{"compound": "ScGa4AlSb6", "space_group": "P3m1", "method": "HISS+SOC", "volume [Å^3/atom]": 29.6}
{"compound": "Ba3Sr3Zn2", "space_group": "Immm", "method": "DFT-HSE06", "volume [Å^3/atom]": 46.7}
{"compound": "tetragonal Ta₂Co", "space_group": "I4/mcm, #140", "system": "(001)-plane biaxial strain: -3%", "method": "BEEF-vdW", "volume [Å^3/atom]": 15.1, "measured": "unstrained Ta2Co (I4/mcm): volume = 15.49 Å³/atom (diffraction)"}
{"compound": "Pb2ZnO2Cl2", "space_group": "C2/m", "method": "rVV10", "volume [Å^3/atom]": 20.6}
{"compound": "IrNiCuAl3", "space_group": "P4mm", "method": "DFT-PBEsol", "volume [Å^3/atom]": 12.7}
{"compound": "TiZr3Pd2", "space_group": "P4mm", "method": "DFT-r2SCAN", "volume [Å^3/atom]": 19.0}
{"compound": "cubic ScZrRhCu", "space_group": "F4̄3m, #216", "system": "under 3 GPa", "method": "DFT-HSE06", "volume [Å^3/atom]": 16.9}
{"compound": "hexagonal LaCuSi", "space_group": "P6₃/mmc, #194", "system": "uniaxial strain ε = -1.5% along [112̄0]", "method": "DFT-PBEsol", "volume [Å^3/atom]": 20.6, "measured": "unstrained LaCuSi (P63/mmc): volume = 21.41 Å³/atom (diffraction)"}
{"compound": "scheelite-type ZrSiO₄", "method": "rigid-ion Morse (force field)", "volume [Å^3/atom]": 9.9, "measured": "volume = 10.09 Å³/atom (diffraction)"}
{"compound": "trigonal LaY₂LuO₆", "space_group": "P3m1, #156", "method": "DFT-HSE06", "volume [Å^3/atom]": 14.0}
{"compound": "Ag2CdTiS2Te2", "space_group": "Fmm2", "method": "vdW-DF3-opt2", "volume [Å^3/atom]": 27.2}
{"compound": "tetragonal LaY₂Cu", "space_group": "P4/mmm, #123", "method": "vdW-DF2", "volume [Å^3/atom]": 29.4}
{"compound": "hexagonal MgAu₂Al", "space_group": "P6₃/mmc, #194", "method": "DFT-HSE06", "volume [Å^3/atom]": 18.0}
{"compound": "hexagonal WN₂", "space_group": "P6̄m2, #187", "system": "(101̄0)-plane biaxial strain: +2.4%", "method": "DFT-r2SCAN", "volume [Å^3/atom]": 9.8, "measured": "unstrained WN2 (R-3m): volume = 13.18 Å³/atom (diffraction)"}
{"compound": "cubic Zn₄OTe₃", "space_group": "P4̄3m, #215", "method": "r²SCAN+SOC", "volume [Å^3/atom]": 23.5}
{"compound": "orthorhombic Pb₅Si₂C", "space_group": "Cmm2, #35", "method": "DFT-PBEsol", "volume [Å^3/atom]": 25.9}
{"compound": "Si4C3Ge", "space_group": "P-43m", "system": "+0.5% biaxial strain in the (001) plane", "method": "DFT-r2SCAN", "volume [Å^3/atom]": 12.7}
{"compound": "tetragonal GeSi₂", "space_group": "I4̄m2, #119", "system": "(001)-plane biaxial strain: -1%", "method": "PET-MAD-S 1.6 (machine-learned potential)", "volume [Å^3/atom]": 20.7}
{"compound": "rhombohedral InSi₂", "space_group": "R3̄m, #166", "method": "r²SCAN+SOC", "volume [Å^3/atom]": 21.2}
{"compound": "rhombohedral Pd", "space_group": "R3̄m, #166", "method": "optPBE-vdW", "volume [Å^3/atom]": 15.5, "measured": "Pd (Fm-3m): volume = 14.71 Å³/atom (diffraction)"}
{"compound": "tetragonal ordered Cd₀.₅Hg₀.₅S", "space_group": "I4̄2d, #122", "system": "(100)-plane biaxial strain: +0.5%", "method": "Stillinger-Weber (force field)", "volume [Å^3/atom]": 25.1}
{"compound": "monoclinic ordered Hf₀.₅Zr₀.₅STe", "space_group": "Cm, #8", "method": "HSE06+D3(BJ)", "volume [Å^3/atom]": 25.2}
{"compound": "orthorhombic MgPd₅", "space_group": "Cmmm, #65", "system": "under 1.5 GPa", "method": "EAM (force field)", "volume [Å^3/atom]": 15.4}
{"compound": "rhombohedral ScCuO₂", "method": "rigid-ion Morse (force field)", "volume [Å^3/atom]": 12.7, "measured": "volume = 12.75 Å³/atom (diffraction)"}
{"compound": "RbMgP3O6", "space_group": "R3", "method": "DFT (LDA)", "volume [Å^3/atom]": 15.4}
{"compound": "ZnGa₂O₄ spinel", "system": "uniaxial strain ε = -1.5% along [110]", "method": "GFN1-xTB (tight binding)", "volume [Å^3/atom]": 11.6}
{"compound": "cubic MgTaIrZn", "space_group": "F4̄3m, #216", "method": "r²SCAN-L", "volume [Å^3/atom]": 15.7}
{"compound": "PtSBr2", "space_group": "P21/m", "system": "+2% biaxial strain in the (100) plane", "method": "DFT (LDA)", "volume [Å^3/atom]": 22.8}
{"compound": "MgTiF6", "space_group": "C2/m", "method": "PET-MAD-S 1.6 (machine-learned potential)", "volume [Å^3/atom]": 13.7}
{"compound": "B2 YZn", "space_group": "Pm-3m", "system": "at 1 GPa", "method": "DFT-PBEsol", "volume [Å^3/atom]": 21.5, "measured": "YZn (Pm-3m) at ambient pressure: volume = 22.56 Å³/atom (diffraction)"}
{"compound": "Mn4CP", "space_group": "I422", "method": "SevenNet-l3i5 (machine-learned potential)", "volume [Å^3/atom]": 10.1}
{"compound": "orthorhombic LiFeF₄", "space_group": "Cmmm, #65", "system": "uniaxial strain ε = +0.8% along [100]", "method": "DFT-r2SCAN", "volume [Å^3/atom]": 10.8}